{"formula": "NbTaTi", "sg": "P3m1", "xc": "r2SCAN", "(ρλ)_ab [10⁻¹⁶ Ω m²]": 8.070, "bulk resistivity × MFP, c direction [10⁻¹⁶ Ω m²]": 5.678}
{"formula": "GeSi5", "sg": "Imm2", "case": "+1% [001] uniaxial strain", "xc": "GFN1-xTB (tight binding)", "E_strain [meV per atom]": 0.605, "uniaxial normal stress (compression negative) [GPa]": 0.875}
{"formula": "HgI2Br", "sg": "P1", "xc": "rVV10", "B0 [GPa]": 14}
{"formula": "LiThNSe", "sg": "R-3m", "xc": "r²SCAN+SOC", "harmonic mean of the directional hole effective masses [mₑ]": 1.027}
{"formula": "AlIn3P4", "sg": "P-43m", "case": "-2% [111] uniaxial strain", "xc": "r2SCAN", "computed bandgap [eV]": 1.64, "experiment": "AlIn3P4 (alloy, P63mc): band gap = 2.05 eV (nanostructure, 300 K, cathodoluminescence)"}
{"formula": "F6InMg", "sg": "Fm-3m", "xc": "r2SCAN", "computed bandgap [eV]": 0.00}
{"formula": "antiperovskite Co3InN", "xc": "PBEsol", "net magnetization [μB/atom]": 0.50}
{"formula": "AsIn4P3", "sg": "Pm-3m", "case": "-1% [110] uniaxial strain", "xc": "r²SCAN+D3(BJ)", "electronic density of states near the Fermi level (within about 0.2 eV) [states/eV per atom]": 0.560}